formula; space group; system; functional; result; observed
ordered Ga0.5Al1.5O3; R3; under +5.4% shear between [11-20] and [0001]; DFT (PBE); me* 0.38 m_0; -
ZrFe6Ge6; P6/mmm; spins ferromagnetic; DFT (PBE); V/N 14 Å3/atom; ZrFe6Ge6 (P6/mmm): volume 13.59 Å³/atom (diffraction)
SrH4O3; Pmc21; biaxially strained by -1.6% in the (100) plane; PET-OMat-S+D3(BJ) (machine-learned potential); V/N 9 Å3/atom; -
Al3GaIn2P6; Cm; -2% strain applied along the [010] axis; GFN1-xTB (tight binding); "E_strained − E_unstrained 2.691 meV per atom; uniaxial normal stress (compression negative) -1.885 GPa"; -
CuCo; P-6m2; -; DFT (PBE); compression modulus 166 GPa; -
Si5C3; P-43m; +3% biaxial strain in the (001) plane; non-SCC DFTB (tight binding); V/N 16 Å3/atom; -
InGaO3; C2/m; pressure: 6 GPa; DFT (PBEsol); "length of lattice vector a 11.06 angstrom; length of lattice vector b 3.111 angstrom; cell parameter along the c axis 6.650 angstrom; volumetric mass density 6.928 g/cc; average nearest-neighbour interatomic distance 1.955 angstrom; shortest In nearest-neighbour distance 2.048 angstrom"; -
Ti3Mo3Al2C4; P3m1; at 5 GPa; LAK; density of states within about 0.4 eV of the Fermi energy 0.387 states/eV per atom; -
ordered Hf0.5Zr0.25Ti0.25S2; P-42m; pressure: 5 GPa; MACE-MPA-0 (machine-learned potential); V/N 19 Å3/atom; -
ZrNbS2Te2; P-6m2; -; rVV10; "volumetric mass density 5.722 g/cc; average nearest-neighbour interatomic distance 2.745 angstrom; length of lattice vector a 3.520 angstrom; cell parameter along the c axis 13.62 angstrom; average Nb-site bond length (6 nearest neighbors) 2.541 angstrom"; -
WNb3O8; Cmmm; -; DFT (r2SCAN); density of states within about 0.4 eV of the Fermi energy 0.423 states/eV per atom; -
vacancy-ordered double perovskite SnCs2Cl6; -; -; DFT-LDA; calculated minimum direct energy gap 2.223 eV; optical gap 4.4 eV (cubic vacancy-ordered perovskite, powder, optical absorption)